DFT results

[r2SCAN] rhombohedral barium cobalt iron oxide (Ba3CoFe2O9) (space group R-3m): volume = 12.8 Å³/atom
[r2SCAN] Sc2P3 (space group Pmn21): energy of formation = -1.28 eV/atom
[r2SCAN+rVV10] Ti2OI2 (space group I4/mmm): largest atomic moment = 0.89 μB, magnetisation = 0.00 T, size of the spin polarisation at Fermi level = 0.0 %, lead of parallel spins over the best other order = -158 meV per magnetic atom
[PBE] MnP-type FeAs (space group Pnma): energy of formation = -0.22 eV/atom; vs expt.: formation enthalpy -43.51 kJ/mol, or -0.2255 eV/atom (westerveldite, 298.15 K)
[r2SCAN+rVV10] tetragonal PdTl2I2Br4 (space group I4/mmm): volume = 31.8 Å³/atom
[r2SCAN] BaCo2Ga9 (space group P6/mmm): bulk modulus = 86 GPa
[HSEsol] cubic barium silver antimonide (Ba2AgSb) (space group Fm-3m): theoretical least direct gap = 0.86 eV, density = 6.02 g/cm³, energy above competing phases = 47 meV/atom
[r2SCAN+U] monoclinic iron tantalum oxide (FeTaO4) (space group P2/c): theoretical band gap = 2.63 eV
[PBEsol] cubic barium zinc tungsten oxide (Ba2ZnWO6) (space group Fm-3m): density = 7.81 g/cm³
[r2SCAN] trigonal sodium lithium fluoride (NaLi5F6) (space group P-3m1): volume = 8.6 Å³/atom
[r2SCAN+rVV10] K2NiF4-type ZrBa2S4: density = 4.23 g/cm³, energy above competing phases = -2 meV/atom, cohesive energy = 5.50 eV/atom
[r2SCAN+D4] monoclinic S7O (space group Cc): density = 2.03 g/cm³, energy above competing phases = 81 meV/atom
[r2SCAN+U] monoclinic cesium potassium vanadium fluoride (CsKVF7) (space group P21/m): density = 3.34 g/cm³, energy above competing phases = 34 meV/atom
[PBE] Li2TiSiO5 (space group P4/nmm): net moment = 0.00 μB/atom
[r2SCAN+D4] monoclinic P2S2I4 (space group C2/m): volume = 39.5 Å³/atom
[r2SCAN+rVV10] orthorhombic ytterbium lutetium copper selenide (Yb2LuCuSe4) (space group Cmc21): density = 8.22 g/cm³, energy above competing phases = 66 meV/atom, cohesive energy = 4.81 eV/atom, states at Fermi level = 0.21 per eV per atom
[r2SCAN+rVV10] PtGa2Br8 (space group C2/m): density = 4.72 g/cm³, energy above competing phases = 14 meV/atom, cohesive energy = 2.91 eV/atom
[r2SCAN linear response, Monte Carlo] orthorhombic CoICl (space group I212121), transition: Néel: Néel temperature by linear response = 79 K
[HSE06] rhombohedral Ac3Rb2AsS4 (space group R-3m): theoretical least direct gap = 2.14 eV
[r2SCAN+U] triclinic strontium iron oxide (SrFe2O4) (space group P-1): volume = 13.1 Å³/atom; vs expt.: SrFe2O4 (P21/c): volume 14.32 Å³/atom (diffraction)
[r2SCAN+U] orthorhombic VSO4 (space group Cmcm): largest atomic moment = 2.27 μB, magnetisation = 0.00 T, lead of parallel spins over the best other order = -31 meV per magnetic atom
[HSE06] Rb2MnCl4 (space group I4/mmm): theoretical band gap = 5.32 eV
[PBE] B7O9F3 (space group R3): volume = 22.7 Å³/atom
[PBE] trigonal Nb3CN2 (space group P-3m1): energy of formation = -0.83 eV/atom
[r2SCAN+rVV10] monoclinic thallium copper platinum oxide (TlCuPt2O4) (space group C2/m): energy above competing phases = 33 meV/atom
[r2SCAN] tetragonal Mo2BH (space group I4/mcm): bulk modulus = 295 GPa
[r2SCAN+U] rhombohedral NiMnB2O6 (space group R-3): bulk modulus = 184 GPa
[r2SCAN] orthorhombic barium lanthanum copper oxide (BaLaCu4O8) (space group Immm): energy of formation = -1.61 eV/atom
[HSE06] rhombohedral Li5CdGeBi (space group R3m): net moment = 0.00 μB/atom
[r2SCAN] BaHg2Sn2 (space group C2/m): density = 8.60 g/cm³, energy above competing phases = -26 meV/atom, cohesive energy = 2.36 eV/atom, states at Fermi level = 0.19 per eV per atom
[r2SCAN linear response, Monte Carlo] tetragonal cesium cobalt iron oxide (Cs2CoFe2O6) (space group I-42d): Néel temperature by linear response = 1382 K
[r2SCAN+rVV10] tetragonal cobalt iodide (CoI2) (space group P-4m2): net moment = 0.00 μB/atom